First-principles data

At the EAM (force field) level, L11 NiCu (+2% biaxial strain parallel to (0001)) shows an atomic volume of 11.7 Å^3/atom.
At the PBEsol level, PbSn4Se5 (I4/mmm) (+0.8% biaxial strain parallel to (001)) shows an atomic volume of 27.1 Å^3/atom.
At the PBEsol level, Au3Cu5Sn8 (Pm) shows an atomic volume of 19.9 Å^3/atom.
At the LDA level, K2SnGeO4 (C2) shows an atomic volume of 15.8 Å^3/atom.
At the PBEsol level, MgZnSnO4 (Imma) (+1.6% biaxial strain parallel to (001)) shows an atomic volume of 11.5 Å^3/atom.
At the PET-OMat-S (machine-learned potential) level, IrTe2 (Pa-3) shows an atomic volume of 23.3 Å^3/atom. In experiments on IrTe2 (C2), the volume is 23.77 Å³/atom (100 K, diffraction).
According to PBE, TiSi2O6 (C2) has an atomic volume of 15.4 Å^3/atom.
According to GFN1-xTB (tight binding), ordered Ga0.8Al0.2P (Imm2) (-1% biaxial strain parallel to (010)) has an atomic volume of 22.0 Å^3/atom.